DFT results

## AuCo2 [I4/mmm]
GGA-PBE results
calculated energy band gap: 0.00 eV

## HfO6Sr2Zr [P4/mcc]
MACE-MPA-0 (machine-learned potential) results
highest phonon frequency at q = 0 for the cell used in the calculation: 778.6 1/cm
ΔE relative to the I4/m configuration: 0.418 meV per atom

## Pb4SSeTe2 [C2/m], uniaxial strain ∥ [100]: +1.5%
LDA results
mean atomic volume: 29.4 A^3/atom

## GeMgO2 [C2/m], under an applied pressure of 10 GPa
rev-vdW-DF2 results
hole effective mass m_h* harmonically averaged over directions: 0.613 m_e

## KS2Y [R-3m]
r²SCAN results
mean atomic volume: 25.9 A^3/atom
experimental value: volume 25.54 Å³/atom (293 K, diffraction)

## KLuS2 [R-3m], at 2 GPa
GGA-PBEsol results
wavenumber of the lowest-lying optical phonon at the Brillouin zone centre (negative if imaginary): 111.2 1/cm

## GeO4Sn [P-421m]
r²SCAN results
hole effective mass m_h* harmonically averaged over directions: 1.464 m_e

## Li7NaO4 [P-43m]
GGA-PBE results
static dielectric constant ε_0: 9.4

## Nd2NiO4 [Fmmm], at 5 GPa
GGA-PBEsol results
DOS within ~0.4 eV of E_F: 1.433 states/eV per atom
highest spin moment of any atom: 2.903 μB
experimental value: Nd2NiO4 (low-temperature tetragonal (LTT) Ruddlesden-Popper, P42/ncm) at ambient pressure: ordered moment 3.2 μB (powder, for Nd, 1.5 K, earlier experiment)

## C2SiTi [P3m1]
GW (G0W0@PBE) results
calculated energy band gap: 1.69 eV

## GeS2Sb2Te2, nanosheet
r²SCAN results
electron effective mass m*: 0.13 m_e

## PtPdFe2 [P4mm]
PET-OMat-S (machine-learned potential) results
formation energy: -0.10 eV/atom

## FeO3Ru [R3m]
SevenNet-0 (machine-learned potential) results
mean atomic volume: 12.7 A^3/atom

## CrNbO4 [Cmmm], uniaxial strain ∥ [010]: +1.5%
GGA-PBE results
unit cell dimension a: 6.517 Å
b: 6.729 Å
lattice parameter c: 3.041 Å
ρ_calc: 5.201 g/cm³
⟨d_NN⟩: 1.994 Å
smallest first-neighbour distance of niobium: 1.988 Å

## Ag6Co5Ni [P3m1]
GGA-PBE results
mean atomic volume: 14.5 A^3/atom

## O2Si [C2/c], uniaxial strain ∥ [100]: -1.5%
r²SCAN results
mean atomic volume: 14.5 A^3/atom
experimental value: unstrained O2Si (P3121): volume 12.58 Å³/atom (diffraction)